Computed values

InAl2 (P-3m1, No. 164), -2% isotropic strain within the (0001) plane by r2SCAN (remark: without LO-TO splitting) => highest Γ-point phonon frequency 266 cm-1
Ti6CoPd (Pm-3, No. 200) by HSE12s (remark: without LO-TO splitting) => highest Γ-point phonon frequency 286 cm-1
C18H10Se2 (P21/c) by r²SCAN+D3(BJ) (remark: without LO-TO splitting) => highest Γ-point phonon frequency 3203 cm-1
Pt4CuAl3 (P2/m, No. 10) by EAM (force field) (remark: doubtful: it relaxed to a cell whose proportions differ from the given one's by over 8%; without LO-TO splitting) => highest Γ-point phonon frequency 317 cm-1
Cr2CuN (Pmmn) by PBEsol (remark: without LO-TO splitting) => highest Γ-point phonon frequency 685 cm-1
Sn2HfS6, free-standing 2D crystal by PBEsol (remark: without LO-TO splitting) => highest Γ-point phonon frequency 344 cm-1
CoNi2 (Cmcm) by EAM (force field) (remark: without LO-TO splitting) => highest Γ-point phonon frequency 319 cm-1
cubic barium silicide, +1.5% isotropic strain within the (001) plane by r2SCAN (remark: without LO-TO splitting) => highest Γ-point phonon frequency 344 cm-1; vs experiment: BaSi2 (orthorhombic, Pnma): highest zone-centre phonon 486 cm⁻¹ (film, Raman microscopy)
RbZnBi (P4/nmm, No. 129) by PBEsol (remark: without LO-TO splitting) => highest Γ-point phonon frequency 151 cm-1
α-UCdO4, (0001) plane strained biaxially by +4.5%, remaining dimensions unchanged by PBEsol (remark: without LO-TO splitting) => highest Γ-point phonon frequency 624 cm-1
Nb2TaAl (P4/mmm) by PBEsol (remark: without LO-TO splitting) => highest Γ-point phonon frequency 309 cm-1
Sc3O (P63/mcm) by SevenNet-0 (machine-learned potential) (remark: without LO-TO splitting) => highest Γ-point phonon frequency 480 cm-1
Ba3PbO5 (P-43m, No. 215) by PBEsol (remark: without LO-TO splitting) => highest Γ-point phonon frequency 531 cm-1
Nb7Ge (Pm-3, No. 200) by PET-OMat-S (machine-learned potential) (remark: without LO-TO splitting) => highest Γ-point phonon frequency 265 cm-1
Zr3Mn2Cu (Cmmm) by PET-OMat-S (machine-learned potential) (remark: without LO-TO splitting) => highest Γ-point phonon frequency 209 cm-1
Cr3Co (Pm-3n) by PBEsol (remark: without LO-TO splitting) => highest Γ-point phonon frequency 296 cm-1
ordered In0.2Ga0.8P0.4Sb0.6 (Imm2, No. 44) by PET-MAD-S 1.6 (machine-learned potential) (remark: without LO-TO splitting) => highest Γ-point phonon frequency 344 cm-1
C4F4S3 (P-1, No. 2) by rVV10 (remark: without LO-TO splitting) => highest Γ-point phonon frequency 1466 cm-1
Ag4In3Sn3 (P2/c, No. 13) by PET-OMat-S (machine-learned potential) (remark: without LO-TO splitting) => highest Γ-point phonon frequency 136 cm-1
ThSnTe3 (P21/m, No. 11) by PBEsol (remark: without LO-TO splitting) => highest Γ-point phonon frequency 147 cm-1
C16H22Br6F2N2Pb (P-1, No. 2) by SevenNet-l3i5+D3(BJ) (machine-learned potential) (remark: without LO-TO splitting) => highest Γ-point phonon frequency 3146 cm-1
CaAu2Al (P63/mmc, No. 194) by PET-OMAD-S (machine-learned potential) (remark: without LO-TO splitting) => highest Γ-point phonon frequency 251 cm-1
CdTaNO2 (P4mm, No. 99) by HISS+SOC (remark: without LO-TO splitting) => highest Γ-point phonon frequency 815 cm-1
ZrHf2N (P4/nmm, No. 129) by PET-OMat-S (machine-learned potential) (remark: without LO-TO splitting) => highest Γ-point phonon frequency 480 cm-1